NaCoPO4 (P21/c): calculated and measured properties

Volume. Experiment gives 13.75 Å³/atom (150 K, diffraction). Calculations give 13.81 Å³/atom with r2SCAN+U.